Zr3Nb2WN6 [Cmmm]; PET-OMat-S (machine-learned potential); cell volume per atom 11.4 Å^3/atom
chalcopyrite MgSiAs2 [No. 122]; HSE06@PBE; theoretical bandgap energy 1.80 eV; vs lab value: band gap = 1.83 eV
OsRuB4 [Pmm2], +1% biaxial strain in the (001) plane; PBEsol; longest center-to-vertex distance in the Ru coordination polyhedron 2.268 Å; out-of-plane strain ε⊥ for the (001) orientation -0.399 %
monoclinic HgZnGa4S8 [No. 5], 6 GPa; HSE06@PBE; theoretical direct gap Eg,dir 2.867 eV
monoclinic YSc2Ga3N6 [No. 8], with the lattice vectors of YSc2In3N6; r2SCAN; harmonic average of the effective mass of holes over crystal directions 0.734 m₀
Ti3Pt [Pm-3n]; r2SCAN; near-Fermi-level density of states (DOS, window half-width ≈ 0.2 eV) 1.168 states/eV per atom
orthorhombic Ge3SO6 [No. 63]; rev-vdW-DF2; me* 0.67 m₀
Sn3SeTe2 [I4/mmm]; PBEsol; cell volume per atom 29.5 Å^3/atom
rhombohedral YIn2GaO6 [No. 146]; r2SCAN; cell volume per atom 12.2 Å^3/atom
trigonal Pb3Se2Te [No. 164], biaxially strained by +0.75% in the (0001) plane; PBEsol; lowest zone-centre optic mode frequency (negative when imaginary) 40.44 cm⁻¹
rhombohedral InGa4Sb5 [No. 160]; PBEsol; cell volume per atom 29.8 Å^3/atom
CoNiGeSi [P21]; WC; cell volume per atom 11.6 Å^3/atom
h-BN [No. 194], +3% [0001] uniaxial strain; r²SCAN+rVV10; me* 0.58 m₀
rhombohedral HfNiSi4 [No. 166]; MACE-MPA-0 (machine-learned potential); formation energy per atom -0.34 eV per atom
monoclinic CdSnSi2O6 [No. 15]; PBEsol (remark: without LO-TO splitting); maximum zone-center phonon frequency (no LO-TO splitting) 993 cm⁻¹
cubic K2CuSbI6 [No. 225]; rSCAN (remark: doubtful: the gap is so narrow that the bands may be crossed or inverted); theoretical direct gap Eg,dir 1.264 eV
monoclinic ScInSi2O7 [No. 5], biaxially strained by -2% in the (001) plane; LDA; theoretical direct gap Eg,dir 3.638 eV
Li4Cl3Br [Cmmm], -3% uniaxial strain along [100], other dimensions held; revPBE (remark: without LO-TO splitting); maximum zone-center phonon frequency (no LO-TO splitting) 387 cm⁻¹
monoclinic Al2Cu [No. 12], biaxially strained by -1% in the (001) plane; PBE; cell volume per atom 14.5 Å^3/atom; vs lab value: unstrained Al2Cu (I4/mcm): volume = 14.96 Å³/atom (diffraction)
tetragonal CdGeO2 [No. 99], 1 GPa; rev-vdW-DF2 (remark: doubtful: it relaxed to a cell whose proportions differ from the given one's by over 8%); harmonic average of the effective mass of holes over crystal directions 1.106 m₀
β-GaSe [P63/mmc], -0.8% biaxial strain in the (0001) plane; HSEsol; theoretical direct gap Eg,dir 1.843 eV; vs lab value: unstrained GaSe (P63/mmc): smallest direct gap = 1.97 eV (powder, diffuse reflectance)
SnReS3Se [P3m1]; rVV10; density of states at the Fermi energy 0.396 states/eV per atom; electron spin polarization in an energy window around EF 74.45 %; maximum spin magnetic moment on a single atom 0.645 μ_B
Sc2Al3GaN6 [P4mm]; SevenNet-0 (machine-learned potential); formation energy per atom -1.21 eV per atom
delta-WN [P-6m2], +5.4% shear strain between [11-20] and [0001]; TPSS; near-Fermi-level density of states (DOS, window half-width ≈ 0.2 eV) 0.519 states/eV per atom; mean Fermi velocity ⟨vF⟩ 6.789 10⁵ m/s
rhombohedral PbZnSeTe [No. 160]; rev-vdW-DF2; theoretical bandgap energy 0.72 eV
alpha-LiGaO2, +2.4% [11-20] uniaxial strain; MACE-MPA-0+D3(BJ) (machine-learned potential); energy relative to the unstrained structure 4.194 meV atom⁻¹; longitudinal stress in uniaxial tension (+) or compression (−) 6.235 GPa
tetragonal Hg2SeS [No. 115]; r2SCAN; cell parameter a 4.287 Å; unit cell dimension c 6.069 Å; ρ 7.625 g/cm³; ⟨dNN⟩ 2.606 Å
monoclinic Hf3ZrTi4Si8 [No. 6]; PET-OMat-S (machine-learned potential) (remark: without LO-TO splitting); maximum zone-center phonon frequency (no LO-TO splitting) 414 cm⁻¹
Ca2Cu [Pnma], +1.2% uniaxial strain along [100]; PET-OMat-S (machine-learned potential); energy relative to the unstrained structure 0.366 meV atom⁻¹; longitudinal stress in uniaxial tension (+) or compression (−) 0.328 GPa
TlGaAlP3 [Imm2]; MACE-MPA-0 (machine-learned potential) (remark: without LO-TO splitting); maximum zone-center phonon frequency (no LO-TO splitting) 396 cm⁻¹
cubic AlN [No. 225], +2% [111] uniaxial strain; revTPSS; lowest zone-centre optic mode frequency (negative when imaginary) 430.4 cm⁻¹
monoclinic InCu7O4 [No. 12]; MACE-MPA-0 (machine-learned potential) (remark: without LO-TO splitting); maximum zone-center phonon frequency (no LO-TO splitting) 627 cm⁻¹